Simulation summary

[PBEsol+D3(BJ)] tetragonal ordered ZnS0.2Te0.8 in I-4: calculated smallest direct gap = 1.483 eV
[N12-SX] LiSrP in P63/mmc, on the lattice of LiBaP: calculated smallest direct gap = 1.534 eV
[DFT-HSE06] rhombohedral RbLuTe2 in R-3m: calculated smallest direct gap = 2.963 eV
[DFT-HSE06] trigonal MgCd2S2Te in P3m1: calculated smallest direct gap = 1.013 eV
[vdW-DF] trigonal RbPtO6I in P312, (11-20) plane strained biaxially by +1.6%: calculated smallest direct gap = 1.037 eV
[DFT-HSE06] cubic ordered Mg0.25Zn0.75Se in P-43m: calculated smallest direct gap = 2.602 eV, hole mass (harmonic mean over directions) = 0.340 m_e
[CAM-B3LYP] cubic Cs2SrZnBr6 in Fm-3m: calculated smallest direct gap = 6.922 eV
[DFT-HSE06] cubic ordered Mg0.75Zn0.25Te in P-43m: calculated smallest direct gap = 2.754 eV
[DFT-HSE06] Hf3SiO8 in I-42m, on the lattice of Hf3GeO8: calculated smallest direct gap = 6.420 eV
[SG4] delafossite AgAlO2 in R-3m, +1.5% shear strain between [0001] and [11-20]: calculated smallest direct gap = 2.833 eV
[ωB97X] trigonal Cd2HgZn3S6 in P3m1: calculated smallest direct gap = 6.447 eV
[r2SCAN+rVV10] monoclinic MgGeO3 in P2_1/m: calculated smallest direct gap = 3.829 eV [experiment: MgGeO3 (Pbca): optical gap = 5.68 eV (polycrystal, 295 K, diffuse reflectance)]
[RS-DDH] monoclinic InGaBAlP4 in Pm, -3.6% axial strain along [001] at fixed cross-section: calculated smallest direct gap = 1.191 eV
[DD-RSH-CAM] monoclinic Rb2AcBiS4 in P2/m, at a pressure of 6 GPa: calculated smallest direct gap = 3.438 eV
[optB86b-vdW] trigonal HfPt2S3Se3 in P3m1: calculated smallest direct gap = 0.815 eV
[r2SCANh] scheelite-type CaMoO4 in I41/a, +0.5% biaxial strain in the (110) plane: calculated smallest direct gap = 4.812 eV [experiment: unstrained CaMoO4 (tetragonal scheelite, I41/a): band gap = 4.5 eV (single crystal, optical absorption)]